First-principles data

MACE-MPA-0+D3(BJ) (machine-learned potential) run on HfSSe (space group Pm), -0.5% biaxial strain in the (001) plane finished: volume = 22.5 Å³ per atom
revPBE run on rhombohedral CsLiTaNbO6 (space group R3m, #160) finished: volume = 14.7 Å³ per atom
non-SCC DFTB (tight binding) run on willemite-II Si3N4 (space group I-43d), -3% uniaxial strain along [001] finished: volume = 9.4 Å³ per atom; vs expt.: unstrained Si3N4 (P63/m): volume = 10.39 Å³/atom (150 K, diffraction)
Stillinger-Weber (force field) run on monoclinic Cd3HgZn2S6 (space group Cm, #8) finished: volume = 23.1 Å³ per atom
BLYP+D3(BJ) run on rhombohedral TlGa3AlSb5 (space group R3m, #160) finished: volume = 30.9 Å³ per atom
LDA run on infinite-layer CaCuO2, +3.6% (001) biaxial strain finished: volume = 11.8 Å³ per atom
AM05 run on hexagonal Li3N (space group P6/mmm, #191) finished: volume = 11.4 Å³ per atom; vs expt.: volume = 11.36 Å³/atom (diffraction)
PBE+D3(BJ) run on hexagonal AuAg3 (space group P6_3/mmc, #194) finished: volume = 17.0 Å³ per atom
PBE run on rhombohedral ZnHgTe2 (space group R3m, #160), -2% (0001) biaxial strain finished: volume = 32.0 Å³ per atom
PBEsol run on cubic W6PtAl (space group Pm-3, #200) finished: volume = 15.4 Å³ per atom
PET-MAD-S 1.6 (machine-learned potential) run on rhombohedral SiC (space group R3m, #160), pressure: 6 GPa finished: volume = 10.2 Å³ per atom; vs expt.: SiC (P3m1) at ambient pressure: volume = 10.33 Å³/atom (diffraction)
PBEsol run on half-Heusler LuNiSb (space group F-43m) finished: volume = 19.7 Å³ per atom; vs expt.: volume = 20.04 Å³/atom (diffraction)
PET-MAD-S 1.6 (machine-learned potential) run on rhombohedral LuAgPF (space group R3m, #160) finished: volume = 16.5 Å³ per atom
r2SCAN run on trigonal Zn2SSe (space group P3m1, #156) finished: volume = 21.1 Å³ per atom
MACE-MPA-0 (machine-learned potential) run on monoclinic Ge2Sb2Se5 (space group Cm, #8), +1.6% (010) biaxial strain finished: volume = 29.0 Å³ per atom
SevenNet-l3i5 (machine-learned potential) run on tetragonal InGa3N4 (space group P-4m2, #115), +1.2% (001) biaxial strain finished: volume = 12.9 Å³ per atom
PBEsol run on orthorhombic TiTaRe2 (space group Pmmm, #47), +2% (010) biaxial strain finished: volume = 15.7 Å³ per atom
CHGNet 0.3.0 (machine-learned potential) run on YNbPtZn (space group Pm), +1% biaxial strain in the (001) plane (remark: doubtful: it relaxed to a cell whose proportions differ from the given one's by over 8%) finished: volume = 19.9 Å³ per atom
PBE+U run on hexagonal Rb3V2F9 (space group P6_3/mmc, #194) finished: volume = 17.8 Å³ per atom
optB88-vdW run on fcc Cu finished: volume = 12.2 Å³ per atom; vs expt.: volume = 11.50 Å³/atom (diffraction)
r2SCAN run on InPb4Te5 (space group I4/mmm), -1% uniaxial strain along [100] finished: volume = 34.0 Å³ per atom
PBEsol run on rhombohedral TaNb2MoCo8 (space group R3m, #160), -1% (0001) biaxial strain finished: volume = 11.9 Å³ per atom
PBE run on hexagonal TaVN2 (space group P-6, #174) finished: volume = 10.5 Å³ per atom
SevenNet-l3i5 (machine-learned potential) run on tetragonal CdAl2Te4 (space group I-4, #82), pressure: 4 GPa finished: volume = 30.2 Å³ per atom